Computed values

PET-OMAD-S (machine-learned potential) run on YScAu2Ga2 [P-3m1] finished: ΔH_f = -0.82 eV per atom
optB86b-vdW run on orthorhombic ordered W₀.₅Mo₀.₅N [Amm2] (remark: doubtful: it includes the strain energy of another functional's geometry) finished: ΔH_f = -0.43 eV per atom
BLYP+D3(BJ) run on rhombohedral ZnCd₄STe₄ [R3m] (remark: doubtful: it includes the strain energy of another functional's geometry) finished: ΔH_f = -0.36 eV per atom
vdW-DF3-opt1 run on MgSiO3 [C2/m], +0.8% biaxial strain in the (001) plane finished: calculated E_g = 4.61 eV; vs experiment: unstrained MgSiO3 (enstatite, Pbca): band gap = 8.8 eV (300 K, normal-incidence specular reflectance)
DD-r2SCANH run on orthorhombic SiCN₂ [Pmn2₁], +3% biaxial strain in the (001) plane finished: calculated lowest direct bandgap = 3.571 eV
MACE-MPA-0 (machine-learned potential) run on tetragonal PdPtAl₂ [P4/mmm] finished: lowest Γ-point phonon frequency excluding acoustic modes (imaginary reported as negative) = 75.14 1/cm
r²SCAN run on TiNbMoSi5 [P4/mmm] finished: mass per unit volume = 5.445 g/cc, mean nearest-neighbour distance = 2.706 Å, unit cell dimension a = 3.919 Å, unit cell dimension c = 7.491 Å, ⟨d_NN⟩ (Si site, 12-fold coordination) = 2.732 Å
GGA-PBEsol run on monoclinic Mg₂Sb₂Se₃SI₂ [Cm] finished: v_t (polycrystal) = 2.068 km s⁻¹, Debye temperature Θ_D from the average sound velocity = 230.3 K
GGA-PBEsol run on orthorhombic Zn₃BeSeTe₂S [Pmm2] finished: CBM effective mass = 0.16 m_0
HSE03+SOC run on ZrTiAg2Cu2In2 [P-4m2] finished: calculated E_g = 0.00 eV
r²SCAN run on rhombohedral Au₂InSb [R3̄m], +2.4% uniaxial strain along [1-100] finished: DOS within ~0.2 eV of E_F = 0.439 states/eV per atom, average Fermi velocity = 10.79 10⁵ m/s, stress along the uniaxial loading direction (positive for tension) = -0.237 GPa
r2SCAN+D3(BJ) run on alpha-As₂Te₃, -3% uniaxial strain along [001] (remark: without LO-TO splitting) finished: highest Γ-point phonon frequency = 203 1/cm; vs experiment: unstrained As2Te3 (alpha, monoclinic, C2/m): highest zone-centre phonon = 200 cm⁻¹ (powder, 300 K, Raman spectroscopy)